Simulation summary

r²SCAN+rVV10 run on B2NP [#164] finished: density of states within about 0.2 eV of the Fermi level = 0.269 states/eV per atom, mean Fermi velocity = 10.27 10⁵ m/s
MACE-MPA-0+D3(BJ) (machine-learned potential) run on In2PSb [P-4m2] (remark: without LO-TO splitting) finished: highest zone-center phonon = 288 cm⁻¹
r2SCAN meta-GGA run on CuInF4 [Cmmm] (remark: doubtful) finished: density of states within about 0.2 eV of the Fermi level = 0.243 states/eV per atom, spin polarisation near the Fermi level = -78.53 %
DFT (PBE) run on HfFe2CaO6 [#155] finished: magnetic moment = 0.6 μB per atom
DFT (PBEsol) run on BaLiCl3 [#221] finished: shear modulus (Hill average) = 23.55 GPa, Young's modulus (Hill average) = 58.83 GPa, elastic constant C11 = 74.00 GPa, elastic constant C12 = 21.59 GPa, elastic constant C44 = 21.93 GPa
vdW-DF-cx run on SnZrSr2O6 [#87], +1.5% biaxial strain in the (001) plane (remark: doubtful) finished: hole mass (harmonic mean over directions) = 2.173 m_e
HSE03 run on SnO [Cmce], started as Cmce (form 1) finished: calculated band gap = 1.9 eV; vs lab value: SnO (P4/nmm): band gap = 0.7 eV (indirect, approximate)
DFT-LDA run on HfZr3O8 [C222], +3% biaxial strain in the (100) plane, other dimensions held (remark: doubtful) finished: hole mass (harmonic mean over directions) = 1.248 m_e
DFT (PBEsol) run on ZrSiS4 [#166] finished: formation energy = -0.7 eV per atom
PET-OMAD-S (machine-learned potential) run on Pt2PbS2Te [#115] finished: elastic constant C44 = 5.46 GPa
DFT (PBE) run on BiInCu6 [#25], +3.6% biaxial strain in the (001) plane, other dimensions held finished: density of states within about 0.2 eV of the Fermi level = 0.309 states/eV per atom, energy relative to the unstrained cell = 22.47 meV/atom, mean in-plane stress, positive in tension = 6.092 GPa
r2SCAN meta-GGA run on Sn3Ge7C2 [#8] finished: volume = 21 Å³ per atom
HSE06@PBE run on ZnMgSe2 [#156], -0.8% biaxial strain in the (0001) plane finished: calculated smallest direct gap = 2.674 eV
SevenNet-l3i5 (machine-learned potential) run on TlCoCr2 [#225] (remark: without LO-TO splitting) finished: highest zone-center phonon = 231 cm⁻¹
DFT (PBE) run on t-HfO2, +1% biaxial strain in the (001) plane finished: lattice constant a = 3.625 Å, lattice constant c = 5.209 Å, density = 10.21 g/cm³, mean distance to the nearest neighbour = 2.073 Å, shortest distance from O to its first shell of neighbours = 2.073 Å, longest distance from O to its first shell of neighbours = 2.073 Å; vs lab value: unstrained HfO2 (phase not stated): density = 10.2 g/cm³
DFT (PBEsol) run on famatinite-type Cu3SbSe4, +1% biaxial strain in the (001) plane finished: lattice constant a = 5.689 Å, lattice constant c = 11.04 Å, density = 5.840 g/cm³, mean distance to the nearest neighbour = 2.413 Å, shortest distance from Se to its first shell of neighbours = 2.381 Å, longest distance from Se to its first shell of neighbours = 2.631 Å; vs lab value: unstrained Cu3SbSe4 (I-42m): density = 6 g/cm³ (298 K, pycnometric); unstrained Cu3SbSe4 (tetragonal, I-42m): a = 5.654, c = 11.256 Å
r2SCAN meta-GGA run on Ni3Pd3CoMn [#25] finished: magnetic moment = 1.2 μB per atom
RPBE run on CdMgS2 [#160], -1% biaxial strain in the (0001) plane finished: electron effective mass = 0.20 electron masses
DFT (PBE) run on HfZrNb2O8 [P-4m2], +1.5% biaxial strain in the (001) plane finished: lattice constant a = 3.640 Å, lattice constant c = 10.25 Å, density = 7.136 g/cm³, mean distance to the nearest neighbour = 2.071 Å, shortest distance from Nb to its first shell of neighbours = 2.058 Å, longest distance from Nb to its first shell of neighbours = 2.061 Å
AM05 run on GaBO2S [#46], +3.6% shear strain between [010] and [001] (remark: doubtful) finished: hole mass (harmonic mean over directions) = 2.867 m_e
DFT (PBE) run on InAl2N3 [#164] finished: calculated band gap = 2.3 eV
RPBE+D3 run on GeS2 [#137] finished: formation energy = -0.4 eV per atom; vs lab value: GeS2 (phase not stated): formation enthalpy = -125.4 kJ/mol, or -0.4332 eV/atom (298 K)
PET-MAD-S 1.6 (machine-learned potential) run on fluorite-type CoSi2 [#225], +1.6% biaxial strain in the (001) plane, other dimensions held (remark: without LO-TO splitting) finished: highest zone-center phonon = 296 cm⁻¹
PET-MAD-S 1.6 (machine-learned potential) run on B2 TlCa finished: volume = 29 Å³ per atom; vs lab value: volume = 28.47 Å³/atom (diffraction)